First-principles data

| Formula | Symmetry | Case | Functional | Remark | Result | experiment |
|---|---|---|---|---|---|---|
| CuBO2 | P2_1/c, no. 14 | - | PBEsol | - | CBM effective mass 1.23 m₀ | - |
| ordered Ga0.75Al0.25As | Pm, no. 6 | (001) plane strained biaxially by +2% | GFN1-xTB (tight binding) | - | atomic volume 24.1 Å3/atom | - |
| YN (yttrium(III) nitride) | P6_3/mmc, no. 194 | initialized in the NiAs-type phase | PBE | - | energy difference ΔE vs. the rock salt (B1) structure 354.9 meV atom⁻¹ | - |
| RhCu | Pmma | - | r²SCAN | doubtful: it includes the strain energy of another functional's geometry | ΔE relative to the P-6m2 configuration 8.807 meV atom⁻¹ | - |
| Al6TiTa | P-6m2, no. 187 | - | PET-MAD-S 1.6 (machine-learned potential) | - | bulk elastic modulus 107 GPa | - |
| BiOF | R-3m | - | r²SCAN | - | atomic volume 15.5 Å3/atom | BiOF (P4/nmm): volume 14.57 Å³/atom (diffraction) |
| AlScYN3 | P3m1, no. 156 | - | SevenNet-l3i5 (machine-learned potential) | - | formation energy from the elements -1.48 eV/atom | - |
| alpha-elemental tin | Fd-3m, no. 227 | - | PBE | - | G_H 20.50 GPa; Young's modulus (Voigt–Reuss–Hill average) 51.64 GPa; elastic stiffness constant C11 55.04 GPa; elastic stiffness constant C12 26.17 GPa; elastic stiffness constant C44 25.93 GPa; Poisson's ratio (Hill) 0.260 | C11 69 GPa (semiconducting form), C12 29 GPa (diamond), C44 36.2 GPa (inelastic neutron scattering); Sn (I41/amd): Young's modulus 55 GPa (298 K); Sn (tetragonal, I41/amd): shear modulus 18 GPa (298 K), Poisson's ratio 0.33 (298 K) |
| Mg5Hg3 | P63/mcm | - | PBE | - | a 8.356 Å; c-axis lattice parameter 5.872 Å; density ρ 6.765 g/cm3; mean NN distance 2.865 Å; distance from magnesium to the closest atom in its first coordination shell 2.841 Å; distance from Mg to its farthest first-shell neighbor 3.708 Å | a = 8.26, c = 5.93 Å (D8_8 type) |
| Pd3YN2I2 | Cc, no. 9 | (001) plane strained biaxially by -1.5% | PBE | - | atomic volume 22.8 Å3/atom | - |
| FeMo | Cmme, no. 67 | uniaxially strained by +2% along [100] | EAM (force field) | - | atomic volume 13.9 Å3/atom | - |
| ordered GeSe0.5Te0.5 | R-3m, no. 166 | - | PBE | - | calculated smallest valence-to-conduction band gap at the same k-point 0.424 eV | - |